crystal	symmetry	system	method	remark	top zone-centre optical mode [1/cm]	measured
BaPd2P2	No. 139	-	PET-OMAD-S (machine-learned potential)	without LO-TO splitting	288	-
ScNi2In	Fm-3m	-	PBEsol	without LO-TO splitting	247	-
B2 CoAl	-	+2.25% axial strain in the [110] direction	SevenNet-l3i5 (machine-learned potential)	without LO-TO splitting	314	-
NaLi2Bi	Fm-3m	-	PBEsol	without LO-TO splitting	283	-
LiAg2Ge	No. 225	-	PET-OMAD-S (machine-learned potential)	without LO-TO splitting	328	-
LiMgPtSn	No. 216	-	PBEsol	without LO-TO splitting	346	-
TaMoCAs	P3m1	-	SevenNet-l3i5 (machine-learned potential)	without LO-TO splitting	610	-
InGaSb2	No. 123	-	PBEsol	without LO-TO splitting	160	-
RuCuTi2	P4/mmm	-	r2SCAN	without LO-TO splitting	327	-
KZnAs	No. 194	-	PBEsol	without LO-TO splitting	243	-
WGe2Ru	No. 225	-	PBE	without LO-TO splitting	201	-
Lu	No. 194	under an applied pressure of 1.5 GPa	PET-OMAD-S (machine-learned potential)	without LO-TO splitting	118	-
TaSi2C3	No. 156	-	PET-OMat-S (machine-learned potential)	without LO-TO splitting	806	-
hcp Ag	-	+1% equibiaxial strain in (0001)	PET-MAD-S 1.6 (machine-learned potential)	without LO-TO splitting	161	-
cristobalite-type BAsO4	-	-	PBEsol	without LO-TO splitting	937	-
hexagonal La2O3	No. 164	-	PBEsol	without LO-TO splitting	439	highest zone-centre phonon 408 cm⁻¹ (single crystal, Raman spectroscopy)